TlSbO3 (R-3): calculated and measured properties

Lattice constant a
- expt.: 5.315 Å (powder, X-ray diffraction)
- calculated, r2SCAN meta-GGA: 5.331 Å
- calculated, DFT (PBE): 5.406 Å
- calculated, DFT (PBEsol): 5.356 Å

Lattice constant c
- expt.: 21.514 Å (powder, X-ray diffraction)
- calculated, DFT (PBEsol): 21.45 Å
- calculated, r2SCAN meta-GGA: 22.29 Å
- calculated, DFT (PBE): 24 Å